Computed values

## Zr4V2C3 (P31m, trigonal)
SCAN results
E_form: -0.53 eV/atom

## Bi2O2BrI (P4mm, tetragonal)
DD-r²SCANH results
calculated smallest direct gap: 3.076 eV

## Sc2NbZn (P4/mmm, tetragonal), biaxially strained by -3.6% in the (100) plane, cell otherwise fixed
PBEsol results
lowest Γ-point phonon frequency excluding acoustic modes (imaginary reported as negative): 121.7 cm-1

## Ca3Ag2Al (P4/mmm, tetragonal)
HSE06 results
E_form: -0.23 eV/atom

## KRbTiF4Cl2 (Cm, monoclinic)
HSE06 results
E_form: -2.91 eV/atom

## AuFeI4 (I-4, tetragonal), cell parameters taken from AgFeI4
r²SCAN results
average nearest-neighbor distance ⟨dNN⟩: 2.603 Å
average of the 4 shortest interatomic distances from the Au site: 2.787 Å

## LiZnP (F-43m, cubic), biaxially strained by -3% in the (111) plane, cell otherwise fixed
PBEsol results
remark: without LO-TO splitting
highest-frequency Γ mode without LO–TO splitting: 420 cm-1
experiment: unstrained LiZnP (F-43m): highest zone-centre phonon 363 cm⁻¹ (Raman scattering)

## Cd2Sn2As2BiSb (C2, monoclinic), at 0.5 gigapascals
SevenNet-l3i5+D3(BJ) (machine-learned potential) results
remark: without LO-TO splitting
highest-frequency Γ mode without LO–TO splitting: 201 cm-1